DFT results

Compound	Space group	Case	Functional	Theoretical smallest valence-to-conduction band gap at the same k-point [eV]	experiment
Hf3ZrO8	P-4m2	-	DFT (PBEsol)	4.340	-
SnGe2O6	C222	-	HSE03	4.026	-
CsLiH4SO5	Cm	+3% biaxial strain in the (001) plane, other dimensions held	DFT-LDA	4.343	-
ordered Ca0.5Sr0.5TiO3	Pmm2	-1.5% (001) biaxial strain	DFT (PBE)	2.729	-
AgAsNF	R3m	fixed NaAsNF cell	HSE06@PBE	2.291	-
ordered AlP0.5As0.25Sb0.25	Pmm2	-	PBE+D3	0.736	-
PbFCl-type BaFBr	-	-	r2SCAN meta-GGA	5.407	optical gap 7.6 eV (excitation spectrum threshold)
Hf3N4	Fd-3m	-	GLLB-SC	2.647	Hf3N4 (I-43d): band gap 2.05 eV (soft X-ray absorption and emission spectroscopy)
LaYAl2O6	I-42m	at 4.5 GPa	HSE06@PBE	5.469	-
GeS	R3m	+0.75% (0001) biaxial strain	AM05	0.313	unstrained GeS (Pnma): smallest direct gap 1.6 eV (single crystal, room-temperature absorption)
Mg3H4O5	P-3m1	-	GW (G₀W₀@PBE)	6.591	-
GeSe	-	two-dimensional crystal, ε = +3% along the shortest lattice translation, zero transverse strain	DFT-LDA	0.982	-
GeSiO4	Ima2	at 3 GPa	HSE06@PBE	5.945	-
HfGeO4	Cmmm	-1.5% biaxial strain in the (001) plane	MS2	2.113	-
AgBiO2	R-3m	-	PBE+D3(BJ)	2.049	-
wurtzite AlSb	P63mc	+1.6% biaxial strain in the (0001) plane	HSE06@PBE	1.308	unstrained AlSb (F-43m): smallest direct gap 2.3 eV (300 K)
hexagonal delafossite CuScO2	-	-	PBE0	4.615	CuScO2 (3-layer polytype, R-3m): optical gap 3.88 eV (powder, UV-vis absorption spectra)
NaYF4	R-3m	+1.5% uniaxial strain along [0001]	GW (G₀W₀@PBE)	10.14	-
LiInSeTe	I212121	+1.5% (001) biaxial strain	DFT-LDA	1.228	-
W2Mo2Se7Te	Pm	-2% biaxial strain in the (001) plane	PBE+D3(BJ)	0.812	-
ordered Mg0.5Zn0.5HfO3	R3	-	mBJ	6.224	-
hexagonal LiZnSb	P63mc	at 6 GPa	PBE+D3	0.479	-
stannite Cu2CdSnSe4	I-42m	-1.6% biaxial strain in the (001) plane	HSE06 hybrid DFT	0.599	unstrained Cu2CdSnSe4 (tetragonal, I-42m): band gap 0.96 eV
6H-SiC	P63mc	-	HSE06 hybrid DFT	4.147	SiC (3C, F-43m): smallest direct gap 6.0 eV (298 K)